First-principles data

Task: estimate the rVV10 result for triclinic C10H6Cl2AuI4N2 [P-1, triclinic] (-3% biaxial strain in the (001) plane).
Answer: volume 17.3 Å³/atom

Q: What does r2SCAN meta-GGA give for orthorhombic Hf3SiC [Cmcm, orthorhombic]?
A: The volume is 16.3 Å³/atom.

Q: What does r2SCAN meta-GGA give for tetragonal BiIn2CuSe2 [I-4m2, tetragonal]?
A: The volume is 28.9 Å³/atom.

Q: What does PET-MAD-S 1.6 (machine-learned potential) give for orthorhombic In3BP4 [Imm2, orthorhombic] (-1.2% biaxial strain in the (001) plane)?
A: The volume is 22.6 Å³/atom.

Task: estimate the r²SCAN-L result for In2Al5Sb6As [R3m] (-3% biaxial strain in the (0001) plane).
Answer: volume 28.8 Å³/atom

Q: What does HSE06 hybrid DFT give for Pb5HgSe6 [C2/m]?
A: The volume is 28.5 Å³/atom.

Task: estimate the r²SCAN+D3(BJ) result for triclinic C14H12O8S4 [P-1, triclinic] (+1.2% uniaxial strain along [100]).
Answer: volume 11.1 Å³/atom
In the lab, unstrained C14H12O8S4 (P-1) shows a volume of 11.43 Å³/atom (100 K, diffraction).

Task: estimate the r2SCAN meta-GGA result for PdMoO4 [P2/c].
Answer: volume 11.5 Å³/atom